Calculated properties

PBEsol+SOC gives Al₃InAs₄ [P3m1, No. 156] a volume of 24.1 Å³/atom.
DFT (r2SCAN) gives Ag2ScGaSSe3 [P1] a volume of 25.3 Å³/atom.
r2SCAN+D3(BJ) gives Hf₂Se₃Te [P3m1, No. 156] (-1.5% uniaxial strain along [1-100]) a volume of 26.3 Å³/atom.
N12 gives MgGeN₂ [R3̄m, No. 166] (+3% biaxial strain in the (10-10) plane) a volume of 9.6 Å³/atom.
DFT (LDA) predicts that ZnNiIrBa [R3m, No. 160] has a volume of 20.6 Å³/atom.
HISS gives CdMgSi₂P₄ [I4̄, No. 82] (-2.4% biaxial strain in the (001) plane) a volume of 20.4 Å³/atom.
PET-MAD-S 1.6 (machine-learned potential) gives KRb₂CsI₄ [Cmmm, No. 65] a volume of 50.8 Å³/atom.
DFT (r2SCAN) predicts that Tl₃YAc₂Te₆ [C2/m, No. 12] (+1% biaxial strain in the (010) plane) has a volume of 39.4 Å³/atom.
DFT (r2SCAN) predicts that ScCuSe₂ [I4̄2d, No. 122] has a volume of 24.2 Å³/atom.
In experiments on MnSi (P213), the volume is 11.82 Å³/atom (diffraction). optB88-vdW gives MnSi [Pm3̄m, No. 221] a volume of 11.2 Å³/atom.
DFT (PBEsol) gives AlTl₂AgF₆ [Fm3̄m, No. 225] a volume of 15.2 Å³/atom.
TM predicts that NiTiGe [Pnma, No. 62] (+1.5% biaxial strain in the (001) plane) has a volume of 13.9 Å³/atom.
DFT (r2SCAN) gives Ca3La3Rh3PdPt2 [C2] a volume of 23.3 Å³/atom.
DFT (LDA) gives Ga₂CS [I4̄2d, No. 122] a volume of 15.4 Å³/atom.
SevenNet-l3i5 (machine-learned potential) predicts that BaIrSiO6 [P312] has a volume of 14.2 Å³/atom.
Experiment gives Sn (Fd-3m) a volume of 34.19 Å³/atom (diffraction). SG4 predicts that α-Sn [Fd3̄m, No. 227] has a volume of 34.8 Å³/atom.
Measurements on Mg2SiO4 (Pnma) find a volume of 10.37 Å³/atom (diffraction). SevenNet-l3i5 (machine-learned potential) gives Mg2SiO4 [P-3m1] a volume of 10.8 Å³/atom.
PET-MAD-S 1.6 (machine-learned potential) gives TiZrSi₂ [Pmn2₁, No. 31] a volume of 16.3 Å³/atom.
r2SCAN+D3(BJ)-ATM gives Mg2S3O [P21] a volume of 16.2 Å³/atom.
SCAN+rVV10 predicts that YCa₂S₃ [P3̄m1, No. 164] has a volume of 22.1 Å³/atom.
PET-OMat-S (machine-learned potential) gives RbAgZnS2 [C2/c] a volume of 24.7 Å³/atom.
rVV10 gives Sc2ZnAg [Fm-3m] a volume of 19.7 Å³/atom.
PBEsol+D3(BJ)-ATM+SOC predicts that AgRbPo [P4/nmm, No. 129] has a volume of 31.7 Å³/atom.
SevenNet-0 (machine-learned potential) predicts that Sr₅S₄Se [C2/m, No. 12] has a volume of 28.6 Å³/atom.
hybrid DFT (HSE06) predicts that CoMnTa₄ [I422, No. 97] has a volume of 15.5 Å³/atom.
EAM (force field) predicts that AgPt₅ [Cmmm, No. 65] has a volume of 15.1 Å³/atom.
In experiments on NaCl (Fm-3m), the volume is 21.99 Å³/atom (293 K, diffraction). DFT (PBEsol) predicts that NaCl has a volume of 22.0 Å³/atom.
HISS+SOC gives Cd2Zn3Se3Te2 [R3m] a volume of 27.3 Å³/atom.
PET-OMAD-S (machine-learned potential) gives Zn2Pt5Cu [I4/mmm] a volume of 14.1 Å³/atom.
In the lab, Nb3Rh (Pm-3n) shows a volume of 16.73 Å³/atom (diffraction). DFT (r2SCAN) gives Nb3Rh [Pm-3n] a volume of 17.1 Å³/atom.
DFT (PBEsol) predicts that Sc₄Ba₃O₉ [R3̄, No. 148] (+1.5% biaxial strain in the (11-20) plane) has a volume of 14.4 Å³/atom.
hybrid DFT (HSE06) gives IrTlTe₂ [P3̄m1, No. 164] a volume of 27.7 Å³/atom.